Calculated properties

According to CHGNet 0.3.0 (machine-learned potential), RuGaCl$_{6}$ [#148] has a cell volume per atom of 22.2 Å³/atom.
At the HSE06 level, Li5NBr2 [Immm] (+1.5% biaxial strain in the (001) plane) shows a cell volume per atom of 17.5 Å³/atom.
At the PET-OMat-S+D3(BJ) (machine-learned potential) level, C$_{3}$H$_{6}$N$_{8}$ [#2] (at p = 0.5 GPa) shows a cell volume per atom of 8.4 Å³/atom. Experimentally, C3H6N8 (P-1) at ambient pressure has a volume of 8.57 Å³/atom (150 K, diffraction).
According to PBEsol, NbRu2Al6 [Fmmm] has a cell volume per atom of 14.7 Å³/atom.